Computed values

Measurements on unstrained Na3Sb (P63/mmc) find a volume of 29.48 Å³/atom (diffraction).
Q: What does vdW-DF3-opt1 give for cubic sodium antimonide (uniaxial strain ε = +1% along [001])?
A: The atomic volume is 25.6 Å^3/atom.

Task: estimate the PET-OMAD-S (machine-learned potential) result for ordered In$_{0.4}$Al$_{0.6}$Sb (I-4m2, tetragonal) (remark: without LO-TO splitting).
Answer: highest optical phonon frequency at Γ 319 1/cm

Q: What does DFT (r2SCAN) give for In4NSbAs2 (Pmm2)?
A: The E$_f$ is -0.15 eV atom⁻¹.

Q: What does DFT-PBEsol give for BeZn$_3$S$_2$Se$_2$ (R3m, rhombohedral)?
A: The CBM effective mass is 0.17 mₑ.

When Pb3O4 (P42/mbc) is measured, the band gap is 2.1 eV (n-type).
Task: estimate the DD-r2SCANH result for Pb3O4 (Pbam).
Answer: calculated E$_{gap}$ 2.30 eV

Task: estimate the hybrid DFT (HSE06) result for ordered Cd$_{0.2}$Mg$_{0.8}$O (I-4m2, tetragonal).
Answer: CBM effective mass 0.41 mₑ

Task: estimate the optB86b-vdW result for SnPbSeTe (C2, monoclinic).
Answer: calculated E$_{gap}$ 0.00 eV

Task: estimate the r2SCAN+rVV10+SOC result for In$_4$Sn$_4$Bi$_3$Sb (indium tin bismuth antimonide) (P-43m, cubic).
Answer: calculated E$_{gap}$ 0.00 eV

Q: What does DFT-PBEsol give for ilmenite NiTiO3 (R-3) (-1.5% uniaxial strain along [0001], other dimensions held) (remark: not the ground state)?
A: The lowest ω$_{opt}$(Γ) (< 0 if imaginary) is 199.5 1/cm.

Q: What does r2SCAN+rVV10 give for manganese diselenide (MnSe$_2$) (P6$_3$/mmc, hexagonal) (remark: not the ground state)?
A: The lowest ω$_{opt}$(Γ) (< 0 if imaginary) is 22.78 1/cm.

Task: estimate the PET-OMat-S+D3(BJ) (machine-learned potential) result for Li$_2$AcBSe$_4$ (I-42m, tetragonal).
Answer: modulus of rigidity (Hill average) 28.47 GPa, polycrystalline Young's modulus (Hill) 73.82 GPa, single-crystal elastic constant C11 105.8 GPa, single-crystal elastic constant C12 42.50 GPa, single-crystal elastic constant C13 42.87 GPa and single-crystal elastic constant C33 80.67 GPa

Task: estimate the vdW-DF2 result for Hg$_2$SiGeSe$_2$ (Pc, monoclinic) (remark: doubtful: it relaxed to a cell whose proportions differ from the given one's by over 8%).
Answer: CBM effective mass 0.43 mₑ

Task: estimate the DSH result for LiNa$_2$CuO$_2$ (lithium sodium copper oxide) (I4/mmm, tetragonal).
Answer: calculated minimum direct band gap 5.337 eV

Q: What does hybrid DFT (HSE06) give for K2Ca2I5Br (P1)?
A: The frequency of the highest optical mode at Γ in the computed cell is 192.3 1/cm and the enthalpy of mixing ΔH$_{mix}$ from the R-3 end members KCaBr$_3$ and KCaI$_3$ is 3.361 meV atom⁻¹.

Q: What does DFT (r2SCAN) give for intermetallic CoCu$_5$ (P4/mmm, tetragonal) (at the lattice parameters of CoPt$_5$)?
A: The DOS within ~0.2 eV of E$_F$ is 0.468 states/eV per atom, the spin polarisation near the Fermi level is -28.34 % and the largest atomic spin magnetic moment is 2.189 μ_B.

Q: What does hybrid DFT (HSE06) give for intermetallic TaVPt$_2$ (P4/mmm, tetragonal)?
A: The atomic volume is 15.0 Å^3/atom.

Q: What does PBEsol+SOC give for δ-Ni2Al3 (P-3m1)?
A: The DOS within ~0.4 eV of E$_F$ is 0.286 states/eV per atom.

Q: What does DFT (LDA) give for RbIF$_6$ (R-3m, rhombohedral)?
A: The m$_h$* (harmonic average over directions) is 3.611 mₑ.

Q: What does DFT (r2SCAN) give for intermetallic VFeRhPt (Pmmm, orthorhombic) (+1% axial strain along [001] at fixed cross-section) (remark: doubtful)?
A: The average distance from each atom to its closest neighbor is 2.655 Å, the minimum first-shell coordination distance d$_{min}$ of Rh is 2.655 Å and the longest center-to-vertex distance in the Rh coordination polyhedron is 2.735 Å.

Task: estimate the hybrid DFT (HSE06) result for Mn$_6$N (manganese nitride) (P-31m, trigonal) (+1.6% isotropic strain within the (0001) plane).
Answer: calculated E$_{gap}$ 0.00 eV

Task: estimate the PET-OMAD-S (machine-learned potential) result for Cs$_2$SrCdCl$_6$ (cesium strontium cadmium chloride) (Fm-3m, cubic) (+1.6% isotropic strain within the (110) plane).
Answer: atomic volume 32.0 Å^3/atom

Q: What does DFT-PBEsol give for intermetallic La$_2$PdAl$_6$ (P-3m1, trigonal) (remark: without LO-TO splitting)?
A: The highest optical phonon frequency at Γ is 292 1/cm.

Task: estimate the SevenNet-0 (machine-learned potential) result for CsAuPbTe$_2$ (cesium gold lead telluride) (Cmme, orthorhombic) (remark: without LO-TO splitting).
Answer: highest optical phonon frequency at Γ 167 1/cm

Q: What does hybrid DFT (HSE06) give for intermetallic La$_3$YAl$_8$ (P3m1, trigonal) (remark: doubtful: it includes the strain energy of another functional's geometry)?
A: The E$_f$ is -0.55 eV atom⁻¹.